First-principles data

Compound	Space group	System	Functional	Remark	Result	experiment
6H-ZnS	-	point defect Sc_{Zn} (site 2 of 3), substitution level 1/18	HSE06	doubtful: the k-mesh, or the interpolation on it, may be too coarse	calculated width of the largest electronic gap close to EF 3.218 eV; maximum spin magnetic moment on a single atom 0.443 Bohr magnetons	undoped ZnS (6H, P63mc): band gap = 3.84 eV
beta-Al2TiO5	Cmcm, no. 63	point defect Ru_{Al}, substitution level 1/12	HSE06	-	calculated width of the largest electronic gap close to EF 2.406 eV; calculated gap between the highest occupied and lowest unoccupied levels 2.406 eV; total magnetization of the cell 1 Bohr magnetons; maximum spin magnetic moment on a single atom 0.682 Bohr magnetons	-
AgNi2GaF8	Cmmm, no. 65	point defect V_{Ni}[0], 24-atom host supercell	r2SCAN+rVV10	-	calculated width of the largest electronic gap close to EF 1.612 eV; calculated gap between the highest occupied and lowest unoccupied levels 0.108 eV	-
CsCu3S2	P-3m1	Se substituting for S, 1 in 12	r2SCAN0	-	calculated width of the largest electronic gap close to EF 3.560 eV; calculated gap between the highest occupied and lowest unoccupied levels 3.560 eV	-
2H delafossite AgAlO2	-	point defect Au_{Ag}, substitution level 1/8	GW (G0W0 from r2SCAN)	-	calculated width of the largest electronic gap close to EF 2.537 eV; calculated gap between the highest occupied and lowest unoccupied levels 2.537 eV	undoped AgAlO2 (Pna21): band gap = 2.95 eV (powder)
Cd4ZnS3Se2	Cm, no. 8	point defect H_{i}[0], 30-atom host supercell	HSE06	-	calculated width of the largest electronic gap close to EF 1.680 eV; calculated gap between the highest occupied and lowest unoccupied levels 0.000 eV	-
α-NiMoO4	C2/m	Zn substituting for Ni (site 2 of 2), 1 in 4	DD-RSH-CAM	-	calculated width of the largest electronic gap close to EF 4.806 eV; calculated gap between the highest occupied and lowest unoccupied levels 4.806 eV; total magnetization of the cell 6 Bohr magnetons; maximum spin magnetic moment on a single atom 1.818 Bohr magnetons	undoped NiMoO4 (C2/m): band gap = 2.2 eV
Mg3N2	Ia-3, no. 206	point defect F_{N} (site 1 of 2), substitution level 1/16	PBEsol+D3(BJ)	-	calculated width of the largest electronic gap close to EF 0.863 eV; calculated gap between the highest occupied and lowest unoccupied levels 0.863 eV	undoped Mg3N2 (Ia-3): band gap = 2.8 eV
CuAu-ordered CuAlSe2	-	point defect Zn_{Cu}, substitution level 1/8	r2SCAN+D3(BJ)	-	calculated width of the largest electronic gap close to EF 1.327 eV; calculated gap between the highest occupied and lowest unoccupied levels 0.000 eV	undoped CuAlSe2 (I-42d): band gap = 2.7 eV
Cd3Sn3WO12	R3, no. 146	-	r2SCAN+D3(BJ)	-	calculated width of the largest electronic gap close to EF 2.092 eV; calculated gap between the highest occupied and lowest unoccupied levels 2.092 eV	-
alpha-AgGaO2	R-3m, no. 166	-	HSE06	-	calculated width of the largest electronic gap close to EF 2.049 eV; calculated gap between the highest occupied and lowest unoccupied levels 2.049 eV	band gap = 2.4 eV (α)
MgAl4O7	C2/c, no. 15	point defect Zn_{Al} (site 2 of 2), substitution level 1/16	HSE06	-	calculated width of the largest electronic gap close to EF 4.763 eV; calculated gap between the highest occupied and lowest unoccupied levels 0.734 eV; total magnetization of the cell 1 Bohr magnetons; maximum spin magnetic moment on a single atom 0.416 Bohr magnetons	-
Mg3Cd3Se2Te4	P3m1, no. 156	point defect Zn_{Mg} (site 2 of 3), substitution level 1/9	MN12-SX	-	calculated width of the largest electronic gap close to EF 1.757 eV; calculated gap between the highest occupied and lowest unoccupied levels 1.757 eV	-
Zr2Sn2PtS10	P-3m1, no. 164	-	r2SCAN+rVV10	-	calculated width of the largest electronic gap close to EF 0.890 eV; calculated gap between the highest occupied and lowest unoccupied levels 0.890 eV	-
SnGeBi4Te8	-	point defect Sb_{Bi} (site 1 of 2) in a sheet, 12.5% Sb-doped	N12-SX	-	calculated width of the largest electronic gap close to EF 1.022 eV; calculated gap between the highest occupied and lowest unoccupied levels 1.022 eV	-
Ag2CdSiS3Se	Cm, no. 8	point defect I_{Se}, substitution level 1/4	r2SCAN	-	calculated width of the largest electronic gap close to EF 1.091 eV; calculated gap between the highest occupied and lowest unoccupied levels 0.000 eV	-